DFT results

Ag5Pb2O6 (space group P-31m), Sb substituting for Pb, 1 in 4 by r2SCAN => a-axis length 6.035 Å, lattice constant c 6.282 Å, doped-site bond distance d<sub>avg</sub>, averaged over the 6 nearest neighbours 2.008 Å, per-atom volume change ΔV/V<sub>0</sub> -0.330 %
triclinic Ca<sub>3</sub>Ag<sub>3</sub>Ga (space group P-1) by PBEsol => a-axis length 4.357 Å, unit-cell parameter b 5.899 Å, lattice constant c 14.40 Å
tetragonal CoPt<sub>9</sub>Sn<sub>2</sub> (space group P4/mmm) by PBEsol (remark: not the ground state) => a-axis length 3.949 Å, lattice constant c 11.88 Å
monoclinic TaW<sub>2</sub>S<sub>4</sub>Se<sub>2</sub> (space group Cm) by r2SCAN+D3(BJ) => a-axis length 12.58 Å, unit-cell parameter b 3.270 Å, lattice constant c 9.793 Å, ρ<sub>calc</sub> 8.017 g/cm³, mean nearest-neighbor separation 2.436 Å, conventional-cell β 120.9 deg
trigonal Mg<sub>2</sub>Ag<sub>3</sub>In (space group P-3m1) by r2SCAN => a-axis length 4.715 Å, lattice constant c 5.761 Å, ρ<sub>calc</sub> 7.293 g/cm³, mean nearest-neighbor separation 2.852 Å, shortest nearest-neighbor distance 2.838 Å
hexagonal gallium selenide (space group P-6m2), Ir atom occupying a Se lattice site (IrSe) (site 2 of 2), x_Ir = 6.25% by r2SCAN+D3(BJ) => a-axis length 3.769 Å, lattice constant c 15.28 Å, doped-site bond distance d<sub>avg</sub>, averaged over the 3 nearest neighbours 2.372 Å, per-atom volume change ΔV/V<sub>0</sub> -4.128 %
trigonal ScIn<sub>3</sub>Al<sub>4</sub>N<sub>8</sub> (space group P3m1), Cd atom occupying an Al lattice site (CdAl) (site 2 of 4), x_Cd = 8.33% by r2SCAN => a-axis length 3.336 Å, lattice constant c 21.65 Å, doped-site bond distance d<sub>avg</sub>, averaged over the 4 nearest neighbours 2.282 Å, per-atom volume change ΔV/V<sub>0</sub> 1.778 %
monoclinic KLa<sub>2</sub>TaO<sub>6</sub> (space group C2/m), F atom occupying an O lattice site (FO) (site 1 of 4), substitution level 1/24 by HSE06 => a-axis length 12.76 Å, unit-cell parameter b 5.794 Å, lattice constant c 8.884 Å, doped-site bond distance d<sub>avg</sub>, averaged over the 4 nearest neighbours 2.529 Å, per-atom volume change ΔV/V<sub>0</sub> -0.007 %
Ba3LaIn4 (space group P4/mmm) by r2SCAN => a-axis length 4.175 Å, lattice constant c 16.84 Å, ρ<sub>calc</sub> 5.715 g/cm³, mean nearest-neighbor separation 3.577 Å, mean Ba–neighbor distance (8 nearest neighbors) 3.700 Å
BaMnPF (space group P4/nmm) by r2SCAN => a-axis length 4.255 Å, lattice constant c 9.460 Å, ρ<sub>calc</sub> 4.697 g/cm³, mean nearest-neighbor separation 2.587 Å, shortest nearest-neighbor distance 2.541 Å; vs experiment: a = 4.179, c = 9.504 Å (293 K, diffraction)
bixbyite scandium oxide by HSE06 => a-axis length 9.824 Å; vs experiment: a = 9.79 Å (D5_3 (bixbyite type))
rutile-type iridium oxide by PBEsol => a-axis length 4.479 Å, lattice constant c 3.156 Å, ρ<sub>calc</sub> 11.76 g/cm³, mean nearest-neighbor separation 1.955 Å, shortest nearest-neighbor distance 1.955 Å; vs experiment: a = 4.49, c = 3.14 Å (rutile), density 11.7 g/cm³
CaAuZnGa2 (space group Imm2) by r2SCAN => a-axis length 4.139 Å, unit-cell parameter b 4.235 Å, lattice constant c 11.16 Å
chalcopyrite silver aluminum selenide (space group I-42d) by r2SCAN => a-axis length 6.004 Å, lattice constant c 10.93 Å; vs experiment: a = 5.96 Å (chalcopyrite, 300 K)
hexagonal Ca<sub>5</sub>Ir<sub>3</sub>O<sub>12</sub> (space group P-62m), Co atom occupying an Ir lattice site (CoIr), substitution level 1/6 by r2SCAN => a-axis length 9.369 Å, lattice constant c 3.211 Å, doped-site bond distance d<sub>avg</sub>, averaged over the 6 nearest neighbours 2.032 Å, per-atom volume change ΔV/V<sub>0</sub> -0.029 %
monoclinic manganese tetrachloride (space group P2/c) by r2SCAN+rVV10 => a-axis length 5.951 Å, unit-cell parameter b 6.909 Å, lattice constant c 5.821 Å
ScZrSe, (101) film, about 10 Å thick (on the ordered crystal's own axes) by PBEsol => a-axis length 3.772 Å, unit-cell parameter b 9.603 Å, mean nearest-neighbor separation 2.681 Å, z<sub>max</sub> − z<sub>min</sub> of the atomic positions 9.224 Å
orthorhombic CoNiSi (space group Pnma) by PBEsol => a-axis length 4.916 Å, unit-cell parameter b 3.649 Å, lattice constant c 6.985 Å, ρ<sub>calc</sub> 7.724 g/cm³, mean nearest-neighbor separation 2.283 Å, shortest nearest-neighbor distance 2.278 Å; vs experiment: a = 4.964 Å (powder, Guinier X-ray diffraction, on the paper's own axes)
orthorhombic Ta<sub>2</sub>NbMoSe<sub>8</sub> (space group Imm2) by r2SCAN+D3(BJ) => a-axis length 3.419 Å, unit-cell parameter b 25.80 Å, lattice constant c 5.923 Å
sphalerite zinc telluride, Be atom occupying a Zn lattice site (BeZn), substitution level 1/16 by HSE06 => a-axis length 6.112 Å, doped-site bond distance d<sub>avg</sub>, averaged over the 4 nearest neighbours 2.481 Å, per-atom volume change ΔV/V<sub>0</sub> -1.597 %
hexagonal MgAu<sub>6</sub>Ag (space group P-6m2), Li atom occupying an Au lattice site (LiAu) (site 2 of 2), substitution level 1/18 by r2SCAN => a-axis length 5.781 Å, lattice constant c 4.769 Å, doped-site bond distance d<sub>avg</sub>, averaged over the 12 nearest neighbours 2.875 Å, per-atom volume change ΔV/V<sub>0</sub> -0.769 %
β-MgMoO4 (space group C2/m), Hf substituting for Mo (site 1 of 2), 1 in 4 by PBEsol => a-axis length 10.39 Å, unit-cell parameter b 9.210 Å, lattice constant c 7.291 Å, doped-site bond distance d<sub>avg</sub>, averaged over the 4 nearest neighbours 1.963 Å, per-atom volume change ΔV/V<sub>0</sub> 1.816 %
tetragonal Mn<sub>3</sub>Pt<sub>12</sub>Sn (space group P4/mmm) by PBEsol => a-axis length 3.905 Å, lattice constant c 15.65 Å
rhombohedral copper chromium disulfide (space group R3m) by PBEsol => a-axis length 3.466 Å, lattice constant c 18.17 Å, ρ<sub>calc</sub> 4.734 g/cm³, mean nearest-neighbor separation 2.265 Å, shortest nearest-neighbor distance 2.186 Å; vs experiment: a = 3.473, c = 18.616 Å (4 K, diffraction)
tetragonal MgY<sub>2</sub> (space group P4/mmm) by r2SCAN => a-axis length 3.734 Å, lattice constant c 12.80 Å, ρ<sub>calc</sub> 3.760 g/cm³, mean nearest-neighbor separation 3.342 Å, shortest nearest-neighbor distance 3.278 Å
monoclinic NaP<sub>4</sub>N<sub>7</sub> (space group C2/c), Sb atom occupying a P lattice site (SbP) (site 1 of 2), substitution level 1/16 by HSE06 => a-axis length 12.47 Å, unit-cell parameter b 8.595 Å, lattice constant c 5.203 Å, doped-site bond distance d<sub>avg</sub>, averaged over the 4 nearest neighbours 1.931 Å, per-atom volume change ΔV/V<sub>0</sub> 2.604 %
monoclinic Sn<sub>3</sub>Ge<sub>4</sub>Si<sub>5</sub> (space group Pm), P atom occupying a Ge lattice site (PGe) (next to 2 Ge and 2 Si), substitution level 1/8 by r2SCAN => a-axis length 7.157 Å, unit-cell parameter b 4.090 Å, lattice constant c 9.967 Å, doped-site bond distance d<sub>avg</sub>, averaged over the 4 nearest neighbours 2.461 Å, per-atom volume change ΔV/V<sub>0</sub> -0.470 %
tetragonal Ba<sub>2</sub>SnBi<sub>2</sub> (space group P4/mbm) by r2SCAN => a-axis length 8.567 Å, lattice constant c 5.221 Å, ρ<sub>calc</sub> 7.031 g/cm³, mean nearest-neighbor separation 3.313 Å, shortest nearest-neighbor distance 3.072 Å
cubic TiIrCoAl (space group F-43m), Mn atom occupying an Ir lattice site (MnIr), substitution level 1/8 by r2SCAN (remark: doubtful) => a-axis length 5.967 Å, doped-site bond distance d<sub>avg</sub>, averaged over the 8 nearest neighbours 2.527 Å, per-atom volume change ΔV/V<sub>0</sub> -1.236 %
tetragonal MoFeIr<sub>6</sub> (space group P4/mmm) by r2SCAN (remark: not the ground state) => a-axis length 3.843 Å, lattice constant c 7.664 Å
monoclinic Al<sub>7</sub>PAs<sub>6</sub> (space group Cm) by r2SCAN => a-axis length 13.25 Å, unit-cell parameter b 3.994 Å, lattice constant c 11.98 Å
tetragonal TaSn<sub>2</sub> (space group I4/mcm), Al atom occupying a Sn lattice site (AlSn), substitution level 1/16 by r2SCAN => a-axis length 6.952 Å, lattice constant c 5.569 Å, doped-site bond distance d<sub>avg</sub>, averaged over the 15 nearest neighbours 3.372 Å, per-atom volume change ΔV/V<sub>0</sub> 0.649 %